Simulation summary

(111) monoclinic MgYCaLiS4 surface in P2/m by r2SCAN+rVV10 → surface energy σ 0.62 J m-2
(001) monoclinic Ga3Te2S surface in C2/m by r2SCAN+rVV10 → ionization potential (IP) 5.32 eV
monoclinic Sn5Al3Ir8Ta8Li3 in Cm by r²SCAN → E_f -0.66 eV/atom
(201) tetragonal Pt3IrSi2 surface in P-4m2 by r²SCAN → surface energy σ 2.00 J m-2
triclinic MoSr3O6 in P1 by r²SCAN → average volume per atom 14.2 A^3/atom
monoclinic Pt17ZnS36 in P2/m by HSE06+D3 → ρ_calc 8.25 g/cm^3, formation energy with respect to competing phases 35 meV atom⁻¹
orthorhombic InMo4Ti2 in Pnma by r²SCAN → magnetization M 0.00 Bohr magnetons per atom
tetragonal Ti2KAs2O in I4/mcm by r²SCAN → ρ_calc 4.08 g/cm^3, formation energy with respect to competing phases 5 meV atom⁻¹, cohesive energy per atom 4.68 eV/atom, D(E_F) 0.46 per eV per atom
(20-1) monoclinic GaBa2GeN surface in P21/m by r2SCAN+rVV10 → surface energy σ 0.68 J m-2
K2VO(P2O7) in P4bm by r2SCAN+U → average volume per atom 14.3 A^3/atom [expt.: volume = 14.28 Å³/atom (diffraction)]
cubic PtBa in Fm-3m by HSE06 → calculated E_g^dir 0.44 eV, calculated fundamental gap including spin–orbit effects 0.35 eV
tetragonal ZrTe2O6 in P41212 by r²SCAN → average volume per atom 16.2 A^3/atom